Compound  Symmetry  System  Method  Result  measured
orthorhombic CaSiH  Cmcm, No. 63  -  r²SCAN+rVV10  net spin moment 0.0 μB per atom  -
orthorhombic FeAgSe2  Pna2_1, No. 33  -  r²SCAN+rVV10  volume 24 Å^3/atom  -
hexagonal Sn3BeZr5  P6_3/mcm, No. 193  -  PBEsol, at 300 K with vibrations  atomic volume at room temperature with phonon contributions (PBEsol) 20.35 Å^3/atom  -
LaOBr  P4/nmm  -  PBEsol, of the electrons alone  index of refraction (n) 2.215; birefringence δ 0.053  LaOBr (tetragonal, P4/nmm): refractive index = 2 (Tb- or Tm-doped phosphor)
tetragonal RhLiSb  P4/nmm, No. 129  -  DFT (r2SCAN)  ΔE_f -0.6 eV per atom  -
tetragonal Nb2HfTe2  P4/mmm, No. 123  wavelength: 633, thickness: 10  r²SCAN+rVV10  lowest of the three principal plasma energies 0.94 eV; 633 nm reflectivity 45 %; plasmonic figure of merit −ε′/ε″ at 633 nm 0.00; L* 72; colour coordinate a* 1; CIELAB b* 1  -
orthorhombic CsWO6I  Pna2_1, No. 33  -  hybrid DFT (HSE06)  calculated min. direct gap 4.30 eV  -
cubic Au2Na  Fd-3m, No. 227  -  DFT (r2SCAN)  solar absorptance of a flat surface 32 %; plasmonic figure of merit −ε′/ε″ at 555 nm 1.76; 555 nm reflectivity 77 %; visible light transmittance of a film 10 nm thick 49 %; difference in reflectivity between polarization directions at a wavelength of 555 nm 0 points  -
layered perovskite Sr2MoO4  I4/mmm  -  DFT (r2SCAN)  lowest of the three principal plasma energies 0.20 eV; solar absorptance of a flat surface 66 %; plasmonic figure of merit −ε′/ε″ at 633 nm 0.00; 633 nm reflectivity 26 %; visible light transmittance of a film 10 nm thick 80 %; difference in reflectivity between polarization directions at a wavelength of 633 nm 43 points  -
tetragonal SnInAu2Li4  I-42d, No. 122  -  DFT (r2SCAN)  spectral width of the transparent region above the lowest plasmon frequency 0.00 eV; width of the photon-energy interval showing hyperbolic behaviour 0.00 eV; chroma in the L*a*b* color space 61; L* 90; colour coordinate a* -12; CIELAB b* 59  -
tetragonal Zn3BaS4  I-4m2, No. 119  -  DFT (r2SCAN)  volume 22 Å^3/atom  -
trigonal Bi2MgLi2  P-3m1, No. 164  -  r²SCAN+rVV10  solar absorptance of a flat surface 39 %  -
monoclinic Cd2Cl3  C2/m, No. 12  -  r²SCAN+rVV10  volume 28 Å^3/atom  -
LaCuTeS  P21/c  -  r²SCAN+rVV10  volume 23 Å^3/atom  volume = 23.46 Å³/atom (153 K, diffraction)
tetragonal PtRb2O  P4/mmm, No. 123  -  hybrid DFT (HSE06)  volume 32 Å^3/atom  -
cubic ZnMg3O4  Pm-3m, No. 221  -  r²SCAN, of the electrons alone  index of refraction (n) 1.853; birefringence δ 0.000  -